{"formula": "alpha-silicon nitride", "sg": "P31c", "xc": "PBE", "electron effective mass [mₑ]": 0.71, "measured": "Si3N4 (amorphous): electron mass 0.5 m_e (film, approximate value)"}
{"formula": "lanthanum palladium germanide (LaPd2Ge2)", "sg": "I4/mmm", "case": "under uniaxial strain of +2% in the [100] direction", "xc": "r2SCAN", "c lattice constant [Å]": 10.03, "mass density [g/cc]": 8.409, "mean nearest-neighbour distance [Å]": 2.679, "shortest bond length from La to its first coordination sphere [Å]": 3.313, "longest La bond length in the first coordination shell [Å]": 3.375, "mean strain normal to the load axis [%]": -0.574, "measured": "unstrained LaPd2Ge2 (CeAl2Ga2 type, I4/mmm): a = 4.338, c = 10.063 Å"}
{"formula": "ZrGe2O6", "sg": "C222", "xc": "mBJ", "electron effective mass [mₑ]": 2.01}
{"formula": "rubidium hexachlorostannate", "sg": "Fm-3m", "case": "under an applied pressure of 1 GPa", "xc": "CHGNet 0.3.0 (machine-learned potential)", "volume per atom [Å³ per atom]": 29, "measured": "Rb2SnCl6 (Fm-3m) at ambient pressure: volume 28.94 Å³/atom (diffraction)"}